rutile TiO2
functional: GFN1-xTB (tight binding)
bulk modulus B0: 146 GPa
measured: bulk modulus 206 GPa (rutile)

PtCoFe [Pnma]
functional: EAM (force field)
bulk modulus B0: 212 GPa

Y4STe5 [C2/m]
functional: GGA-PBEsol
bulk modulus B0: 35 GPa

V5WFe4 [P4/mmm]
functional: rVV10
bulk modulus B0: 210 GPa

PtLi2Sr [Cmcm]
functional: GGA-PBEsol
bulk modulus B0: 34 GPa

W3Pb [Pm-3n]
functional: PET-OMAD-S (machine-learned potential)
bulk modulus B0: 240 GPa

ZnCd5S4Te2 [P3m1]
functional: GGA-PBEsol
bulk modulus B0: 53 GPa

TaSi2 [Cmcm]
functional: r²SCAN
bulk modulus B0: 168 GPa
measured: TaSi2 (P6422): bulk modulus 192.5 GPa (295 K, resonant ultrasound spectroscopy)

CdAg2SiS2Se2 [C2]
functional: PET-OMat-S (machine-learned potential)
bulk modulus B0: 50 GPa

ordered NaNbSe1.5S0.5 [P3m1]
functional: GGA-PBEsol
bulk modulus B0: 71 GPa

HfZr2Ru4Ge2Si2 [Immm]
functional: r²SCAN
bulk modulus B0: 199 GPa

LiEuP [P63/mmc]
functional: PET-OMat-S (machine-learned potential)
bulk modulus B0: 46 GPa

Hf3TeS5 [P31m]
functional: PET-OMAD-S+D3(BJ) (machine-learned potential)
bulk modulus B0: 43 GPa

CoGe2 [I4/mcm]
functional: HSE
bulk modulus B0: 163 GPa

NaAgTlPO4 [I-4]
functional: MACE-MPA-0 (machine-learned potential)
bulk modulus B0: 54 GPa

CrCa2O3I [P4/nmm]
functional: LDA
bulk modulus B0: 57 GPa